{"compound": "Ga3Al3NP5", "space_group": "Cm", "system": "neutral Al-on-Ga antisite (next to 2 N and 2 P), 36-atom cell", "method": "HSE06@PBE", "computed widest DOS gap near the Fermi level E_F [eV]": 0.848, "computed energy gap between occupied and unoccupied states [eV]": 0.848}
{"compound": "(100) Hf2Pd surface", "space_group": "I4/mmm", "system": "9.8 Å film", "method": "PBEsol", "workfunction [eV]": 3.76}
{"compound": "thortveitite (scandium pyrosilicate)", "system": "(110) facet, 15.2 Å film", "method": "PBEsol", "average nearest-neighbor distance ⟨d_NN⟩ [Å]": 1.709, "distance between the top and bottom atomic planes of the slab [Å]": 14.31, "shortest interatomic distance d_min [Å]": 1.615}
{"compound": "r-TiAl2", "method": "PBEsol", "unit cell dimension a [Å]": 3.934, "lattice constant c [Å]": 24.12, "density [g/cc]": 3.623, "average nearest-neighbor distance ⟨d_NN⟩ [Å]": 2.715, "shortest interatomic distance d_min [Å]": 2.707, "experiment": "a = 3.971 Å (η, HfGa2 type), density 3.512 g/cm³ (X-ray density)"}
{"compound": "(100) FeB-type hafnium monosilicide surface", "system": "6.9 Å film", "method": "r²SCAN+rVV10", "remark": "doubtful: it includes the strain energy of another functional's geometry", "surface energy per unit area [J/m2]": 2.76}
{"compound": "ZrO2", "space_group": "P42/nmc", "system": "(100) surface, 16.3 Å film", "method": "PBE", "average nearest-neighbor distance ⟨d_NN⟩ [Å]": 2.060, "distance between the top and bottom atomic planes of the slab [Å]": 14.88, "shortest interatomic distance d_min [Å]": 2.020}
{"compound": "GaS (gallium monosulfide)", "space_group": "P-6m2", "system": "free-standing 2D crystal, 1 layer", "method": "r²SCAN+rVV10", "valence band maximum below the vacuum level [eV]": 6.55, "experiment": "GaS (P63/mmc): ionisation energy 6.5 eV (ultraviolet photoemission in ultrahigh vacuum)"}
{"compound": "NaCl-type scandium monobismuthide", "method": "PBEsol", "unit cell dimension a [Å]": 5.936, "density [g/cc]": 8.065, "average nearest-neighbor distance ⟨d_NN⟩ [Å]": 2.968, "shortest interatomic distance d_min [Å]": 2.968, "experiment": "a = 5.954 Å (NaCl type, X-ray diffraction)"}
{"compound": "PbCl2-type ThS2", "space_group": "Pnma", "system": "Sb substituting for S (12-fold site), 1 in 16", "method": "r2SCAN", "unit cell dimension a [Å]": 7.298, "unit-cell edge length b [Å]": 4.352, "lattice constant c [Å]": 8.831, "⟨d⟩ from the doped site to its 12 NNs [Å]": 3.323, "atomic volume change ΔΩ/Ω_0 [%]": 3.233}
{"compound": "YNbO4 (yttrium orthoniobate)", "space_group": "P2/c", "system": "(001) facet, 5.3 Å film", "method": "PBE", "electron affinity χ [eV]": 3.22}
{"compound": "Ga5As4Sb", "space_group": "Cm", "system": "(010) surface, 4.1 Å film", "method": "PBEsol", "surface energy per unit area [J/m2]": 0.52}
{"compound": "(110) Mn2NiAu surface", "space_group": "P4/mmm", "system": "6.3 Å film", "method": "PBE", "computed VBM–CBM gap [eV]": 0.00}
{"compound": "(110) CsCl-type ZrOs surface", "system": "11.6 Å film", "method": "PBE", "surface energy per unit area [J/m2]": 2.35}
{"compound": "Cu2CdSnTe4", "space_group": "I-42m", "system": "Pd substituting for Cu, 1 in 8", "method": "PBEsol", "ΔE_sub [eV]": 0.08}
{"compound": "YRu2Si2", "space_group": "I4/mmm", "method": "rev-vdW-DF2", "near-Fermi-level density of states (DOS, window half-width ≈ 0.4 eV) [states/eV per atom]": 0.495}
{"compound": "ZrTa2WC4", "space_group": "Cmmm", "system": "Mo at the W position, 1 in 4", "method": "PBE", "unit cell dimension a [Å]": 6.357, "unit-cell edge length b [Å]": 9.000, "lattice constant c [Å]": 3.185, "⟨d⟩ from the doped site to its 6 NNs [Å]": 2.221, "atomic volume change ΔΩ/Ω_0 [%]": -0.010}